Simulation summary

[DFT (r2SCAN)] Si5C3 (I-42m): mean atomic volume = 12.4 Å³/atom
[hybrid DFT (HSE06)] As2 Bi3 Ca3 P1 S3 (No. 8): mean atomic volume = 25.4 Å³/atom
[HISS] Ag2 F8 U1 (No. 139): mean atomic volume = 17.1 Å³/atom
[HSE12s] Ir1 Rh5 V1 W1 (No. 38): mean atomic volume = 13.4 Å³/atom
[hybrid DFT (HSE06)] Br4 Fe1 Tl1 (No. 52) (remark: not the ground state): mean atomic volume = 37.3 Å³/atom [measured: volume = 33.91 Å³/atom (diffraction)]
[DFT (PBEsol)] TiAu2Cu (P4/mmm): mean atomic volume = 15.3 Å³/atom
[PET-OMat-S (machine-learned potential)] Au2 Cr3 Pt3 (No. 65) (remark: not the ground state): mean atomic volume = 15.7 Å³/atom
[DFT (PBEsol)] Ba4Pb2HfO8 (I4/mmm): mean atomic volume = 19.3 Å³/atom
[DFT (r2SCAN)] LaTa2Ru3 (P4/mmm): mean atomic volume = 17.9 Å³/atom
[DFT (r2SCAN)] Be1 Cu2 Ge1 Se4 (No. 38): mean atomic volume = 20.4 Å³/atom
[DFT (r2SCAN)] Mg2 Pb2 Se3 Te1 (No. 1): mean atomic volume = 27.0 Å³/atom
[hybrid DFT (HSE06)] Sc8 Se3 Te1 (No. 38): mean atomic volume = 20.2 Å³/atom